Simulation summary

crystal	space group	case	functional	remark	result	experiment
ordered W0.5Mo0.5Ge(11-20) slab	P-6m2	d_slab = 11.1 Å	HSE06 hybrid DFT	-	calculated band gap Eg 0.00 eV	-
HfIrSn intermetallic	F-43m	(1 1 0)-oriented surface, d_slab = 4.5 Å	r2SCAN meta-GGA	-	mean distance to the closest neighbouring atom 2.578 Å; slab thickness d between the centres of the outermost atoms 2.690 Å; shortest interatomic contact 2.467 Å	-
Cu2 S3 Si1 Te1 Zn1(0 1 0) slab	Cm	d_slab = 7.5 Å	DFT-LDA	doubtful: it includes the strain energy of another functional's geometry	specific surface energy 0.73 J m-2	-
β-gallium selenide	P6_3/mmc	-	MS1	-	calculated widest gap in the density of states around EF 1.398 eV; calculated ε(lowest unoccupied) − ε(highest occupied) 1.398 eV	band gap 2.0 eV
MgPd14In intermetallic	P4/mmm	-	rev-vdW-DF2	-	DOS near EF (about ±0.4 eV) 1.200 states/eV per atom	-
barium thallium arsenide (BaTlAs)	P3m1	Pt on the Tl site (Pt_Tl), 1 out of 9	r2SCAN meta-GGA	-	cell length a 4.614 Å; cell parameter along the c axis 5.330 Å; mean dopant–neighbour distance over the 3 closest atoms 2.561 Å; change in average atomic volume -3.033 %	-
NbAuSe2	P63/mmc	-	DFT (PBEsol)	-	second-order elastic constant C44 19.17 GPa; ν_VRH 0.321; longitudinal sound speed in the polycrystalline material 4.062 km s⁻¹; polycrystalline transverse sound velocity 2.085 km s⁻¹; Debye temperature from elastic constants 253.9 K	-
Ta3W2C5	Immm	(010) surface, 8.8 Å film	PET-OMAD-S (machine-learned potential)	-	specific surface energy 1.42 J m-2	-